DFT results

Measurements on In2Li2SiS6 (Cc) find a band gap of 3.61 eV. At the LC-ωPBE level, In2Li2SiS6 [Cc, No. 9] (with r2SCAN cell and atomic positions) shows a computed Eg (direct) of 8.31 eV. According to DD-RSH-CAM with spin-orbit coupling, rock-salt BaTe [Fm-3m] (on the r2SCAN+rVV10 structure) has a computed Eg (direct) of 2.88 eV. Experiment gives EuPO4 (P21/c) b = 6.862 Å (diffraction, on the paper's own axes). At the optB88-vdW level, europium(III) phosphate [P21/c, No. 14] shows a lattice parameter along the a axis of 6.419 Å, a lattice constant b of 6.950 Å, a lattice parameter c of 8.109 Å and a unit-cell angle β of 126.41 degrees. At the r²SCAN level, TaPbSe2 [P-6m2, No. 187] shows a ΔHf of -0.77 eV atom⁻¹. Experiment gives Nb3Ge (Pm-3n) a = 5.144 Å (powder, X-ray diffraction). According to revPBE+D3, A15 niobium-germanium has a lattice parameter along the a axis of 5.064 Å. Measurements on VOCl (Pmmn) find a = 3.77, b = 3.297, c = 7.907 Å (orthorhombic Pmmn, paramagnetic, 150 K, neutron powder diffraction, on the paper's own axes). At the vdW-DF2 level, vanadium(III) oxide chloride [Pmmn, No. 59] shows a lattice parameter along the a axis of 3.394 Å, a lattice constant b of 3.819 Å and a lattice parameter c of 8.109 Å. Experimentally, Au2Hf (I4/mmm) has a = 3.52 Å (MoSi2 type). At the r²SCAN level, Au2Hf [I4/mmm, No. 139] shows a lattice parameter along the a axis of 3.547 Å and a lattice parameter c of 8.711 Å. In experiments on GaMo3 (Pm-3n), a = 4.94 Å (A15). According to RPBE, A15 GaMo3 has a lattice parameter along the a axis of 4.990 Å. As measured, Fe (Im-3m) has a volume of 11.64 Å³/atom (10 K, diffraction). At the vdW-DF2 level, bcc iron [Im-3m, No. 229] shows an average volume per atom of 12.1 Å3/atom. According to r2SCAN+rVV10, VPbO3Cl [Pnma, No. 62] has an average volume per atom of 15.6 Å3/atom. In experiments on Re2O7 (P212121), the formation enthalpy is -298.4 kcal/mol, or -1.438 eV/atom (298 K). According to B3LYP, Re2O7 [P212121] (remark: it relaxed far from the starting structure) has a ΔHf of -1.65 eV atom⁻¹. According to revTPSS, catangasite [P321, No. 150] has a ΔHf of -2.68 eV atom⁻¹. Measurements on Ga2Y (P6/mmm) find a volume of 21.10 Å³/atom (diffraction). At the vdW-DF2 level, Ga2Y [P6/mmm, No. 191] shows an average volume per atom of 22.7 Å3/atom. In the lab, ZrSiO4 (I41/amd) shows a band gap of 6.5 eV (body-centred tetragonal, approximate). According to DD-RSH-CAM with spin-orbit coupling, zircon (ZrSiO4) (with r2SCAN cell and atomic positions) has a computed band-gap energy of 8.03 eV. In the lab, TlCl (Pm-3m) shows a smallest direct gap of 3.42 eV. At the HSE06 with spin-orbit coupling level, TlCl [Pm-3m] (on the r2SCAN+rVV10 structure) shows a computed Eg (direct) of 2.56 eV. According to r²SCAN, ZnLa2BaO5 [I4/mcm, No. 140] (using the r2SCAN-rVV10 relaxed structure) (remark: of the electrons alone, at long wavelengths) has an optical refractive index of 2.11 and a birefringence δ of 0.0300. According to r²SCAN, CrLiGe2O6 [P21/c, No. 14] has an elastic constant C33 of 172 GPa, an elastic constant C44 of 62.8 GPa and an elastic constant C66 of 72.6 GPa. As measured, BP (F-43m) has a shear modulus of 157 GPa (polycrystal, derived from nanoindentation modulus and X-ray bulk modulus), a Young's modulus of 324 GPa, a Poisson's ratio of 0.15 (polycrystal, derived from nanoindentation modulus and X-ray bulk modulus), a C11 of 315 GPa (293 K) and a C12 of 100 GPa (293 K). According to SCAN, zinc-blende boron phosphide [F-43m, No. 216] has a rigidity modulus μ of the isotropic aggregate of 178 GPa, an E_iso of 399 GPa, a polycrystalline Poisson's ratio ν of 0.120, an elastic constant C11 of 371 GPa, an elastic constant C12 of 77.4 GPa and an elastic constant C13 of 77.4 GPa. According to r²SCAN, LuCo3 [R-3m] has a cohesive energy of 4.79 eV atom⁻¹. Experimentally, AlBr3 (P21/c) has a formation enthalpy of -527 kJ/mol (298 K). According to MS2, aluminium bromide [P21/c, No. 14] (remark: it relaxed far from the starting structure) has a ΔHf of -1.16 eV atom⁻¹. According to r2SCAN0, terbium vanadate [I41/amd, No. 141] has a ΔHf of -3.35 eV atom⁻¹. At the r2SCAN+U level, CuHg(SeO3)2 [P21/c] shows a lattice parameter along the a axis of 7.588 Å, a lattice constant b of 10.456 Å, a lattice parameter c of 7.494 Å and a unit-cell angle β of 94.76 degrees. According to revPBE, ZrCuRbSe3 [Cmcm, No. 63] has a ΔHf of -1.09 eV atom⁻¹. When CsSnI3 (Pnma) is measured, a = 10.35, b = 4.763, c = 17.684 Å (300 K, X-ray diffraction, on the paper's own axes). At the SCAN level, yellow-phase CsSnI3 [Pnma] shows a lattice parameter along the a axis of 10.532 Å, a lattice constant b of 4.758 Å and a lattice parameter c of 17.911 Å. In experiments on Fe2Gd (Fd-3m), the net moment is 1.31 μB/atom (at 5 K, by SQUID magnetometry, on a polycrystal). According to PBE, cubic Laves phase Fe2Gd has a total magnetic moment per atom of 1.20 μB/atom. Measurements on ZrO2 (monoclinic, P21/c) find a highest zone-centre phonon of 757 cm⁻¹ (highest Raman-active mode, Raman spectroscopy). According to vdW-DF-cx, c-zirconium oxide (remark: without LO-TO splitting) has a maximum zone-center phonon frequency (no LO-TO splitting) of 571 cm^-1. Measurements on SmS (Fm-3m) find a formation enthalpy of -431 kJ/mol (cubic, 298 K). At the PBE level, NaCl-type samarium monosulphide (explicit 4f valence electrons) shows a ΔHf of -2.18 eV atom⁻¹. According to r2SCAN+D3, CuFeSe2 [P-42m] (remark: D3 may have made this false; in its own antiferromagnetic order) has a total magnetic moment per atom of 0.00 μB/atom. At the LAK level, Heusler TiCo2Si shows an average volume per atom of 12.1 Å3/atom. At the optB86b-vdW level, SrCd2Sb2 [P-3m1] shows a ΔHf of -0.52 eV atom⁻¹. In experiments on Au (Fm-3m), the volume is 16.96 Å³/atom (diffraction). At the r2SCAN+rVV10 level, Au [Fm-3m] shows an average volume per atom of 17.2 Å3/atom. At the r²SCAN level, iron pyroborate [P-1, No. 2] (remark: in its own antiferromagnetic order) shows a total magnetic moment per atom of 0.00 μB/atom.